DFT results

MACE-MPA-0 (machine-learned potential) run on YInN2 (yttrium indium nitride) (space group R-3m, #166) finished: formation energy = -0.73 eV/atom
SevenNet-0 (machine-learned potential) run on RbAgF3 (rubidium silver fluoride) (space group Pm-3m, #221), relaxed from Pm-3m finished: formation energy = -1.84 eV/atom
PET-MAD-S 1.6 (machine-learned potential) run on cubic scandium nitride, under uniaxial strain of +2.4% in the [110] direction (remark: without LO-TO splitting) finished: highest zone-center phonon = 380 cm-1 [observed: ScN (Fm-3m): highest zone-centre phonon 340.7 cm⁻¹ (film, spectroscopic ellipsometry)]
PET-OMAD-S+D3(BJ) (machine-learned potential) run on ScSbTe3 (space group P3m1, #156) finished: formation energy = -0.40 eV/atom
GGA-PBEsol run on Fe-Co-Ni compound Fe2Co2Ni (space group C2/m, #12) finished: magnetic moment = 1.83 μB/atom
GGA-PBE run on BaSrRu2O6 (barium strontium ruthenium oxide) (space group P4/mmm, #123), -4.5% (001) biaxial strain, out-of-plane dimension fixed (remark: doubtful) finished: spin polarisation near the Fermi level = 5.80 %, largest spin moment on one atom = 0.870 μB
GGA-PBE run on Y4Sb2Te3 (space group P-43m, #215) finished: volume = 40.8 Å³/atom
r2SCAN+rVV10 run on 1T-platinum ditelluride finished: lowest optical phonon at the zone centre (negative if imaginary) = 107.3 cm⁻¹
r2SCAN+D3(BJ) run on Nb4S5Se3 (space group P3m1, #156), +3% (0001) biaxial strain finished: lattice constant a = 3.478 Å, lattice constant c = 24.57 Å, density = 4.960 g/cm³, mean distance to the nearest neighbour = 2.538 Å, shortest distance from Nb to its first shell of neighbours = 2.487 Å, longest distance from Nb to its first shell of neighbours = 2.623 Å
GW (G0W0 from LDA) run on SrHfO3 (space group R3m) finished: calculated band gap = 5.85 eV [observed: SrHfO3 (cubic perovskite, Pm-3m): band gap 6.1 eV]
LDA run on Pb2Ga2S5 (lead gallium sulfide) (space group P-3m1, #164) finished: density of states within about 0.2 eV of the Fermi level = 0.085 states/eV per atom, elastic constant C11 = 25.00 GPa, elastic constant C12 = 116.1 GPa, elastic constant C13 = 31.80 GPa, elastic constant C33 = 65.56 GPa, elastic constant C44 = 5.46 GPa
LDA run on SnGeSiN4 (space group P2_1/m, #11), -3% (001) biaxial strain finished: lattice constant a = 7.846 Å, lattice constant b = 3.008 Å, lattice constant c = 8.312 Å, density = 5.292 g/cm³, mean distance to the nearest neighbour = 1.784 Å, shortest distance from Sn to its first shell of neighbours = 1.968 Å
LAK run on HfTiN2 (hafnium titanium nitride) (space group P4/mmm, #123) finished: density of states within about 0.2 eV of the Fermi level = 0.419 states/eV per atom, mean Fermi velocity = 7.240 10⁵ m/s
GGA-PBEsol run on GeF2 (germanium difluoride) (space group P4_12_12, #92) finished: density = 3.854 g/cm³, mean distance to the nearest neighbour = 1.892 Å, lattice constant a = 4.909 Å, lattice constant c = 7.911 Å, mean distance from the Ge site to its 4 nearest neighbours = 2.060 Å [observed: GeF2 (orthorhombic, P212121): density 3.64 g/cm³ (298 K)]
HSEsol run on PtO (platinum(II) oxide) (space group P4_2/mmc, #131) finished: calculated band gap = 0.90 eV [observed: PtO (phase not stated): band gap 1.3 eV (anodic passive film on the metal)]
rSCAN run on Heusler Pd2MnSb (space group Fm-3m, #225) finished: volume = 16.7 Å³/atom [observed: volume 16.48 Å³/atom (diffraction)]
HSE run on VZrSe2Te2, 2D slab, in-plane εxx = εyy = +1.6% finished: largest spin moment on one atom = 1.805 μB
PBE0 run on WMo3S6Se2 (space group P3m1) finished: calculated smallest direct gap = 2.279 eV
GGA-PBEsol run on Hf4AlN3 (hafnium aluminum nitride) (space group P6_3/mmc, #194) finished: density of states within about 0.4 eV of the Fermi level = 0.237 states/eV per atom
GGA-PBE run on BaSrHf2O6 (space group P4/mmm), +0.8% biaxial strain in the (001) plane finished: strain normal to the (001) plane = -0.370 %
GGA-PBE run on Ca-Mg compound CaMg2 (space group P6_3/mmc, #194) finished: density of states within about 0.4 eV of the Fermi level = 0.681 states/eV per atom
GGA-PBEsol run on B1 niobium carbide finished: volume = 11.0 Å³/atom [observed: volume 11.16 Å³/atom (diffraction)]
MACE-MPA-0 (machine-learned potential) run on HfTaTiVSi8 (space group Cm), +1% uniaxial strain along [010] finished: volume = 14.6 Å³/atom
GGA-PBEsol run on α-berlinite aluminum phosphate, under uniaxial strain of -3% in the [11-20] direction finished: lattice constant a = 4.972 Å, lattice constant c = 11.06 Å, density = 2.615 g/cm³, mean distance to the nearest neighbour = 1.569 Å, shortest distance from P to its first shell of neighbours = 1.532 Å, longest distance from P to its first shell of neighbours = 1.537 Å [observed: unstrained AlPO4 (berlinite (trigonal), P3121): a = 4.943 Å; unstrained AlPO4 (berlinite, P3121): density 2.57 g/cm³]
GGA-PBE run on Ni-Fe compound NiFe (space group C2/m, #12), under uniaxial strain of +3% in the [010] direction finished: density of states within about 0.2 eV of the Fermi level = 0.952 states/eV per atom, mean Fermi velocity = 2.672 10⁵ m/s, spin polarisation near the Fermi level = -64.76 %, largest spin moment on one atom = 2.651 μB, energy relative to the unstrained cell = 6.935 meV/atom, uniaxial stress, positive in tension = 6.069 GPa [observed: unstrained Fe0.5Ni0.5 (alloy, Fm-3m): ordered moment 2.6 μB (for Fe, neutron diffraction and magnetometry)]
r2SCAN+D3(BJ) run on ScInN2 (scandium indium nitride) (space group Pmn2_1, #31), uniaxial strain ∥ [001]: +2.4%, transverse dimensions constant finished: static dielectric constant = 12.0
LDA+U run on TiVO4 (titanium vanadium oxide) (space group P-42_1m, #113) finished: largest spin moment on one atom = 1.000 μB
GGA-PBE run on Li2NbBiO6 (lithium niobium bismuth oxide) (space group R-3, #148), +4.5% (0001) biaxial strain, out-of-plane dimension fixed finished: calculated band gap = 0.86 eV
PBE+U run on anatase titanium dioxide (space group I4_1/amd, #141) (remark: doubtful: it includes the strain energy of another functional's geometry) finished: energy relative to the P6422 structure = -69.87 meV/atom
GGA-PBEsol run on InAlSn4O2 (space group P-6m2) finished: density of states at the Fermi level = 0.424 states/eV per atom
PBE+D3(BJ) run on PtSn2S4Se2 (space group P3m1, #156), external pressure of 1 GPa finished: lattice constant a = 3.690 Å, lattice constant c = 16.06 Å, density = 6.300 g/cm³, mean distance to the nearest neighbour = 2.552 Å, shortest distance from Sn to its first shell of neighbours = 2.578 Å, longest distance from Sn to its first shell of neighbours = 2.676 Å
GGA-PBE run on InN (space group F-43m) finished: volume = 16.3 Å³/atom [observed: InN (P63mc): volume 15.39 Å³/atom (diffraction)]